DFT results

| crystal | space group | case | theory | volume [Å³/atom] | measured |
|---|---|---|---|---|---|
| NiCo$_{2}$Ir | I4/mmm | - | PBEsol | 11.1 | - |
| UGe$_{3}$ | Pm$\bar{3}$m | - | PBEsol | 17.8 | volume = 18.60 Å³/atom (diffraction) |
| Mo$_{3}$CAs | Cmcm | +0.5% equibiaxial strain in (001) | HSE06 | 13.4 | - |
| Y$_{4}$N$_{3}$ | R$\bar{3}$m | - | r2SCAN | 17.3 | - |
| PdPtFe$_{6}$ | C2/m | P4/mmm atomic arrangement | EAM (force field) | 12.3 | - |
| Ni$_{6}$HfGe$_{6}$ | P6/mmm | - | r2SCAN+SOC | 13.2 | - |
| GaNiAgSc | P6$_{3}$mc | - | PET-OMat-S (machine-learned potential) | 16.7 | - |
| La$_{2}$Na$_{2}$SbCl$_{5}$ | I4/mmm | under 0.5 GPa pressure | r2SCAN+D3(BJ) | 32.9 | - |
| Rh4NiPtAl6 | P4/mmm | - | PBEsol | 13.1 | - |
| SiSb$_{4}$Te$_{7}$ | P$\bar{3}$m1 | - | rev-vdW-DF2 | 31.3 | - |
| SnCoNi$_{2}$ | F$\bar{4}$3m | - | PBEsol | 12.4 | - |
| Sc3Au2Ag | P4/mmm | - | r2SCAN | 19.6 | - |
| LiCuGa2Te4 | I-42m | - | PET-OMat-S (machine-learned potential) | 29.1 | - |
| Mg2SnHg2S5 | R3m | at 8 GPa | PET-OMAD-S (machine-learned potential) | 18.0 | - |
| PdNi2Si4 | R-3m | - | PBEsol | 13.5 | - |
| PbCuLa | P6$_{3}$mc | +0.75% equibiaxial strain in (10$\bar{1}$0) | HSE06 | 25.8 | - |